formula & space group & case & method & result & lab value \\
\hline
Hg2TaS2 & R-3m & - & vdW-DF-cx & formation energy per atom -0.7 eV atom⁻¹ & - \\
CdMgCa & P4/nmm & - & PBEsol & net magnetic moment μ 0.0 μB/atom & - \\
MgO & Fm-3m & - & r2SCAN & formation energy per atom -3.0 eV atom⁻¹ & formation enthalpy -601.7 kJ/mol (298 K, Kubaschewski thermochemical tables) \\
SbPSO7 & P1 & element: Sb & r²SCAN, calibrated & ¹²¹Sb isomer shift -8.36 mm/s & - \\
Ta4Sn3In5S8 & P3m1 & - & r²SCAN+rVV10, from the optical spectrum & Drude plasma frequency 4.87 eV & - \\
USi3 & Pm-3m & - & PBEsol & logarithmic average phonon frequency ω_log 22.6 meV; λep⟨(ħω)²⟩ 124 meV² & - \\
BeRh6CaSi3 & P-6m2 & - & r2SCAN & theoretical energy band gap 0.0 eV & - \\
NaAlSeS & Cc & - & r²SCAN+rVV10 & net magnetic moment μ 0.0 μB/atom & - \\
SnIn4TeI4 & I4 & - & r²SCAN+rVV10 & electron effective mass 0.36 mₑ & - \\
Tl2Hg2Ba & P4/nmm & wavelength: 532, thickness: 10 & PBEsol, for the best-conducting or the mean polarisation & lowest plasmon energy for the most conductive or the average polarisation 8.32 eV & - \\
GaBeCo4Si2 & R-3m & - & r2SCAN & theoretical energy band gap 0.0 eV & - \\
Mg4Rh2ZnSn & P4/mmm & - & r²SCAN+rVV10 & mass density 6.09 g/cm3; energy above the convex hull of competing phases 121 meV atom⁻¹; E_coh 3.32 eV atom⁻¹; N(EF) 0.38 per eV per atom & - \\
CsTl7Te4O12 & Pc & - & r²SCAN+rVV10 & highest value of the Brillouin figure n⁷p²/(ρv) 1315.7 10⁻⁹ m² s/kg; pressure dependence of the mean index of refraction d⟨n⟩/dP 71.06 10⁻³ per GPa; maximum stress-optic coefficient 50.6 per TPa; maximum acousto-optic figure of merit M2 for longitudinal waves 351.1 10⁻¹⁵ s³/kg & - \\
TlLaCd2Se4 & P-3m1 & - & r2SCAN & theoretical min. direct gap 1.27 eV & - \\
Al3BS6 & Cm & - & r2SCAN & theoretical energy band gap 2.0 eV & - \\
RhIr3B & P3m1 & - & r²SCAN, from the Fermi surface & direction-averaged plasma frequency 6.52 eV & - \\